First-principles data

formula	symmetry	system	experiment	method	remark	result
Mo3Ag intermetallic	P2/m, #10	-	-	PET-MAD-S 1.6 (machine-learned potential)	-	VRH shear modulus G 76.13 GPa; aggregate Young's modulus Y (VRH) 202.4 GPa
tungsten sulfoselenide	P-6m2, #187	-	WSeS (alloy, P63/mmc): optical gap 1.77 eV (1 layer, micro-photoluminescence peak)	HSE03	-	calculated smallest direct gap 1.838 eV
Zr2InSe3	P-3m1	-	-	PET-OMat-S (machine-learned potential)	-	atomic volume 24.7 Å^3/atom
KAg3Se2 (potassium silver selenide)	C2/m, #12	+2.4% (010) biaxial strain, out-of-plane dimension fixed	-	DFT (PBEsol)	doubtful	DOS within ~0.4 eV of E_F 0.057 states/eV per atom
GeBi2Te4	-	2D sheet	-	DFT-LDA	-	calculated smallest direct gap 1.117 eV
Heusler TiRu2Al	-	-	-	DFT (PBEsol)	-	C44 102.1 GPa; isotropic Poisson ratio (VRH) 0.308; isotropic aggregate V_P 6.566 km s⁻¹; transverse acoustic velocity v_T in polycrystalline form 3.457 km s⁻¹; θ_D from the mean sound velocity 481.3 K
IrRh2Co9 intermetallic	P-62m, #189	+2.25% biaxial strain parallel to (0001)	-	r2SCAN meta-GGA	-	magnetic moment per atom 1.54 μ_B/atom
MoSe2	-	sheet	-	DFT (PBE)	-	avg. NN distance r_NN 2.543 Å; thickness between the outermost atoms 3.340 Å; a-axis lattice constant 3.321 Å; ⟨d⟩ from the Se site to its 3 NNs 2.543 Å
Ni6In2BiSb	Pmm2	-	-	WC	-	calculated E_gap 0.00 eV
GePdNi2Si4	Pm	-	-	PET-OMat-S (machine-learned potential)	-	lowest optical-branch frequency at the BZ center (negative for an imaginary mode) 52.34 cm-1
ordered Al1.5Ga0.5NAs	Fmm2, #42	-	-	DFT (PBE)	-	density ρ 4.181 g/cm^3; avg. NN distance r_NN 2.108 Å; a-axis lattice constant 7.052 Å; b lattice parameter 7.269 Å; lattice parameter c 10.18 Å; ⟨d⟩ from the N site to its 4 NNs 2.030 Å
LiBeN (lithium beryllium nitride)	P2_1/c, #14	-	-	DFT (PBEsol)	-	heat of formation -0.95 eV per atom
chalcopyrite CuGaSe2	I-42d	+1.6% biaxial strain in the (001) plane, other dimensions held	-	DFT (PBEsol)	-	avg. NN distance r_NN 2.424 Å; shortest Ga–neighbor distance in the first coordination shell 2.458 Å; longest Ga bond length in the first coordination shell 2.458 Å
cubic LAO	Pm-3m, #221	-4.5% strain along the [111] axis, no transverse cell relaxation	-	SevenNet-l3i5 (machine-learned potential)	without LO-TO splitting	maximum zone-center phonon frequency (no LO-TO splitting) 698 cm-1
stannite-type copper manganese tin sulfide	-	-	-	DFT (PBE)	-	heat of formation -0.41 eV per atom
Heusler TaRu2Al	Fm-3m	on the lattice of MoRu2Al	-	MACE-MPA-0 (machine-learned potential)	-	compression modulus 351 GPa